DFT results

| compound | symmetry | system | method | remark | calculated band gap Eg [eV] | experiment |
|---|---|---|---|---|---|---|
| ordered Mg0.75Cd0.25O | Pm-3m | -0.5% biaxial strain in the (111) plane | PBEsol | - | 1.02 | - |
| α-cristobalite SiO2 | P41212 | - | WC | - | 5.72 | SiO2 (amorphous, fused silica): band gap = 9.0 eV (298 K) |
| LiCo6P4 | P-6m2 | +3% biaxial strain in the (10-10) plane | PBEsol | - | 0.00 | - |
| FeCoPtNi | Pmmm | +1% uniaxial strain along [010] | LDA | - | 0.00 | - |
| ordered Hf0.5Ti0.5O2 | Pmmn | at 8 GPa | LDA | - | 2.23 | Hf0.5Ti0.5O2 (orthorhombic, Pbcn): optical gap = 3.42 eV (film, annealed, indirect allowed transition, XPS Hf:Ti 0.38:0.62, optical absorption) |
| Zr3Si3N8 | P-6 | - | HSEsol | - | 3.22 | - |
| Pb2TiNbO6 | P4/mmm | at 2.5 GPa | PBE | - | 0.00 | - |
| InGaAl2Se6 | R3 | -1.2% biaxial strain in the (0001) plane | optB88-vdW | - | 0.00 | - |
| MnGeO3 | R3c | at 10 GPa | HSEsol | not the ground state | 2.72 | - |
| Ga2STe2 | - | nanosheet | HSE03 | - | 0.00 | - |
| LiFeS2O8 | C2/m | +1.5% biaxial strain in the (100) plane | HSEsol | - | 3.03 | - |
| ordered In1.5Al0.5BP3 | Cm | at 2.5 GPa | LAK | - | 0.53 | - |
| Fe7Co4Ni3 | P4/mmm | -1.5% uniaxial strain along [001] | PBEsol | - | 0.00 | - |
| CdZn5O6 | P3m1 | - | PBEsol | doubtful: the gap is so narrow that the bands may be crossed or inverted | 0.13 | - |
| InGaAlP3 | Cm | -1.5% uniaxial strain along [010] | PBE | - | 1.45 | - |
| Si3CGe2 | P3m1 | at 8 GPa | LDA | - | 0.00 | - |
| anti-CdCl2-type Cs2O | - | -1.5% biaxial strain in the (0001) plane | revPBE+D3(BJ) | - | 1.21 | Cs2O (R-3m): band gap = 2.0 eV (n-type) |
| WSSe | P-6m2 | +2.4% biaxial strain in the (0001) plane, other dimensions held | LDA | - | 0.00 | WSSe (P3m1): optical gap = 1.9 eV (film, 1 layer, 0 K, photoluminescence) |
| AgPS3 | C2/m | - | HSE06 | - | 2.33 | - |
| Li2InSi | P6_3/mmc | at 2 GPa | rSCAN | - | 0.00 | - |
| wurtzite ZnS | P63mc | - | r²SCAN | - | 2.80 | band gap = 3.91 eV (2H, 2 K, gap at Gamma) |
| HfZr3O8 | Amm2 | - | PW91 | - | 4.07 | - |
| ordered Sn0.25Ge0.75Se | Pm | - | rev-vdW-DF2 | - | 0.57 | - |
| MgSn2SSe2 | P-3m1 | - | PBEsol | - | 0.00 | - |
| ordered Ta0.5Nb0.5SbO5 | Pm | +1.5% biaxial strain in the (100) plane, other dimensions held | PBE | - | 0.77 | - |
| LiAgB2Si2 | P-3m1 | at 3 GPa | WC | - | 0.00 | - |
| RuWO5 | P4/nmm | - | HSE06 | - | 0.00 | - |
| Al2SeS | - | sheet, +0.75% biaxial strain in its plane | HSE06 | - | 2.84 | - |
| ScN | P6_3mc | on the lattice of GaN | WC | - | 2.75 | unstrained ScN (Fm-3m): band gap = 0.9 eV |
| Ta2NbAsO10 | Amm2 | +3% biaxial strain in the (001) plane | PBE | - | 2.59 | - |
| Mo2ZrVSe8 | P-3m1 | on the lattice of Hf2ZrVSe8 | rVV10 | - | 0.00 | - |
| ordered Zr0.5Hf0.5O2 | P-4m2 | - | r2SCAN+rVV10 | - | 4.78 | - |